With PET-OMat-S (machine-learned potential), we obtain for Ce2N2Se (P-3m1) (-3% biaxial strain in the (0001) plane, other dimensions held) a minimum optical phonon frequency ω$_{min}$ at the Γ point (imaginary modes negative) of 119.8 cm-1.
Calculations on CsK2InCl6 (R3) (-1% biaxial strain in the (0001) plane) with HSE06 yield a computed minimum vertical band gap of 5.386 eV.
With r2SCAN+D3(BJ)-ATM, we obtain for ZrTiMoPd (#216) an atomic volume of 16.7 A^3/atom.
Calculations on chalcopyrite ZnSnP2 (I-42d) with PBEsol+SOC yield a computed minimum vertical band gap of 0.734 eV. In experiments on it, the band gap is 1.45 eV (chalcopyrite, 300 K, direct, undoped).
With HSE06, we obtain for Ge3SeTe2 (P3m1) (+2.4% biaxial strain in the (0001) plane) a minimum optical phonon frequency ω$_{min}$ at the Γ point (imaginary modes negative) of 50.30 cm-1.
With HSE06, we obtain for V$_{2}$GaC (#194) (+3% biaxial strain in the (0001) plane, other dimensions held) a computed energy gap of 0.00 eV.
Calculations on ordered Sn$_{0.5}$Ge$_{0.25}$Si$_{0.25}$ (#156) with GFN1-xTB (tight binding) (remark: without LO-TO splitting) yield an ω$_{max}$(Γ) of 416 cm-1.
With optB88-vdW, we obtain for Ti$_{4}$CrC$_{4}$ (#87) a mean density of states in a window of roughly ±0.2 eV centred on E$_{F}$ of 0.435 states/eV per atom, a spin polarization around the Fermi energy of 26.27 % and a largest single-site spin moment (m$_{max}$) of 2.031 Bohr magnetons.
With HSE06, we obtain for cubic lutetium dihydride a computed energy gap of 0.00 eV. In experiments on LuH2 (Fm-3m), the band gap is 0 eV (cubic fluorite, metallic, no gap).
Calculations on Ti$_{2}$V$_{3}$C$_{4}$ (#12) with PBEsol (remark: without LO-TO splitting) yield an ω$_{max}$(Γ) of 749 cm-1.
With PBEsol, we obtain for La2PdZnAs2O2 (P-4m2) (+0.8% biaxial strain in the (110) plane) an atomic volume of 18.3 A^3/atom.
With HSE12s, we obtain for BaLaGa$_{4}$ (#191) a mean density of states in a window of roughly ±0.2 eV centred on E$_{F}$ of 0.321 states/eV per atom.
With LDA, we obtain for GaAlBSbP$_{2}$ (#5) a formation energy of -0.08 eV per atom.
With PBEsol, we obtain for ordered In$_{0.5}$Ga$_{0.5}$Te$_{0.5}$S$_{2.5}$ (#1) (remark: doubtful: it relaxed to a cell whose proportions differ from the given one's by over 8%) a computed energy gap of 1.70 eV.
With WC, we obtain for CoGeN$_{2}$ (#194) a formation energy of 0.11 eV per atom.
Calculations on TiW3 (P4/mmm) with RPA@r2SCAN yield a formation energy of 0.01 eV per atom.
With HISS, we obtain for ordered Mg$_{0.5}$Hg$_{0.5}$Se$_{0.5}$Te$_{0.5}$ (#8) (on the lattice of MnHgSeTe) a computed energy gap of 0.90 eV.
With HSE06, we obtain for magnesium oxide an a of 4.201 Å, a ρ$_{calc}$ of 3.610 g/cm³, a mean nearest-neighbour distance of 2.101 Å and an avg. distance from Mg to its 6 NNs of 2.101 Å. In the lab, it shows a = 4.208 Å (B1) and a density of 3570 kg/m³ (323 to 373 K).
Calculations on GeSb2Te4 (R3m) (-1% biaxial strain in the (0001) plane) with r2SCAN+rVV10 yield a strain perpendicular to the (0001) plane of 0.799 %.
With MACE-MPA-0+D3(BJ) (machine-learned potential), we obtain for Zr$_{2}$Sn$_{3}$S$_{10}$ (#164) a G$_{VRH}$ of 27.85 GPa, a VRH-averaged elastic modulus E of 70.09 GPa, an elastic modulus C$_{11}$ of 149.8 GPa, an elastic modulus C$_{12}$ of 44.94 GPa, an elastic modulus C$_{13}$ of 15.20 GPa and an elastic modulus C$_{33}$ of 52.49 GPa.
Calculations on ScGaAlN$_{3}$ (#107) (at 16 GPa) with PBEsol on HSE06 bands + SOC yield a spherically averaged electron mobility μ$_{n}$ (300 K) of 382.2 cm² V⁻¹ s⁻¹, an ab-plane electron mobility μ$_{e}$ at room temperature of 572.2 cm² V⁻¹ s⁻¹, an electron mobility along the c axis at room temperature of 2.260 cm² V⁻¹ s⁻¹, a μ$_{p}$ at room temperature (isotropic average) of 278.1 cm² V⁻¹ s⁻¹, a hole mobility in the ab plane at room temperature of 355.4 cm² V⁻¹ s⁻¹ and a mobility of holes in the c direction at room temperature of 123.6 cm² V⁻¹ s⁻¹.
Calculations on RbBiSTe (#160) (on the lattice of CsBiSTe) with GW (G0W0 from r2SCAN) yield a computed energy gap of 2.15 eV.
With OFR2, we obtain for body-centered cubic lithium (-2.4% uniaxial strain along [001]) a ρ$_{0λ}$ within the basal plane of 9.206 10⁻¹⁶ Ω m², a (ρλ)_c of 9.190 10⁻¹⁶ Ω m², an E$_{strain}$ of 1.567 meV per atom and a tension-positive uniaxial stress of -0.807 GPa.
Calculations on ordered Ga$_{0.5}$Al$_{0.5}$N (#156) (+2.4% biaxial strain in the (10-10) plane, other dimensions held) with HSE06+BSE yield a n at 589 nm including e–h interaction of 2.367.
With revM11, we obtain for La2NbAsO8 (I-4m2) (+2% biaxial strain in the (100) plane) a computed energy gap of 11.42 eV.
With HSE06, we obtain for Nb$_{3}$W$_{2}$ (#166) a bulk modulus B of 232 GPa.
Calculations on CsLiCdSe2 (I-4m2) with PBEsol yield a low-frequency dielectric constant of 10.6.
Calculations on Zn2SnGeP4 (I-4) with PBEsol yield an atomic volume of 21.0 A^3/atom.
With PBEsol, we obtain for CaSb$_{2}$S$_{3}$O (#8) a minimum optical phonon frequency ω$_{min}$ at the Γ point (imaginary modes negative) of -78.83 cm-1, an average high-frequency dielectric constant of 7.477 and a mean long-wavelength refractive index of 2.734.
With r2SCAN, we obtain for Sc$_{2}$RuCo (#123) a ρ$_{calc}$ of 6.640 g/cm³, a mean nearest-neighbour distance of 2.723 Å, an a of 3.154 Å, a unit-cell edge length c of 6.282 Å and a mean distance d$_{avg}$ of the 8 nearest atoms from the Co site of 2.718 Å.
Calculations on Zn$_{2}$ZrO$_{4}$ (#74) with r2SCAN yield a ρ$_{calc}$ of 5.731 g/cm³, a mean nearest-neighbour distance of 2.028 Å, an a of 5.995 Å, a b of 6.328 Å, a unit-cell edge length c of 8.737 Å and a mean distance d$_{avg}$ of the 6 nearest atoms from the Zr site of 2.101 Å.
With r2SCAN+rVV10, we obtain for ordered Hg$_{0.375}$Zn$_{0.625}$S$_{0.625}$Se$_{0.375}$ (#156) (+2.4% biaxial strain in the (0001) plane, other dimensions held) a computed minimum vertical band gap of 0.217 eV.